Calculated properties

| crystal | space group | system | experiment | method | volume [Å³/atom] |
|---|---|---|---|---|---|
| W$_{2}$NiAl$_{3}$ | R$\bar{3}$m, No. 166 | ε_[0001] = -1.5%, uniaxial | - | r²SCAN | 13.5 |
| VAgGa | P4/nmm | - | - | HSE12 | 15.2 |
| BaCuSi | P$\bar{6}$m2, No. 187 | - | - | PET-OMat-S (machine-learned potential) | 25.4 |
| IrGe | P63/mmc | - | IrGe (Pnma): volume = 15.37 Å³/atom (diffraction) | SevenNet-0 (machine-learned potential) | 16.6 |
| Rb$_{2}$LiIrBr$_{6}$ | P$\bar{3}$m1, No. 164 | - | - | r²SCAN | 30.5 |
| PdNi2Sn4 | R-3m | at 8 GPa | - | PBEsol | 17.7 |
| magnesium telluride (MgTe) | F$\bar{4}$3m, No. 216 | ε_[001] = -1%, uniaxial | unstrained MgTe (P63mc): volume = 33.00 Å³/atom (diffraction) | PBEsol+D3(BJ)-ATM | 32.2 |
| In$_{3}$AlP$_{3}$Sb | R3m, No. 160 | - | - | r²SCAN | 26.5 |
| RbAu2AsSe4 | I222 | at 1.5 GPa | - | r²SCAN | 28.3 |
| lead metastannate (PbSnO$_{3}$) | R$\bar{3}$, No. 148 | under 9 GPa pressure | PbSnO3 (Fd-3m) at ambient pressure: volume = 15.39 Å³/atom (diffraction) | MS0 | 14.6 |
| Sc$_{2}$RuIn | P4/mmm, No. 123 | under 4.5 GPa pressure | Sc2RuIn (P4/mmm) at ambient pressure: volume = 19.23 Å³/atom (293 K, diffraction) | PBEsol | 18.1 |
| MgZnSn | P6$_{3}$/mmc, No. 194 | - | - | r²SCAN+SOC | 20.4 |
| Au2Si | Cmcm | - | - | PET-MAD-S 1.6 (machine-learned potential) | 19.3 |
| Na2InGaS4 | I-4 | - | - | HSE06 | 25.0 |
| BaGe$_{2}$F$_{6}$ | Immm, No. 71 | - | - | optB88-vdW | 16.1 |
| VMo$_{2}$N$_{3}$ | R32, No. 155 | - | - | HSE06 | 9.3 |